GGA-PBEsol gives tetragonal TiAgIr2 (No. 123) a DOS within ~0.2 eV of EF of 0.779 states/eV per atom, an average band velocity magnitude at EF of 3.098 10⁵ m/s, an isotropically averaged Drude plasma energy of 4.304 eV, an intraband plasma energy for polarisation parallel to the basal plane of 4.624 eV, a c-axis unscreened plasma energy of 3.579 eV and a direction-averaged ρλ of 10.04 10⁻¹⁶ Ω m². GGA-PBEsol gives wurtzite GaAs (No. 186) an atomic volume of 22.7 Å³/atom. Experimentally, GaAs (F-43m) has a volume of 22.59 Å³/atom (diffraction). r²SCAN predicts that orthorhombic NbWMo2S8 (No. 44) (ε_biax = +1.5% in the (010) plane) (remark: doubtful) has a DOS within ~0.4 eV of EF of 0.215 states/eV per atom. optB88-vdW gives monoclinic InGa3Al2As6 (No. 5) a computed minimum direct band gap of 0.384 eV.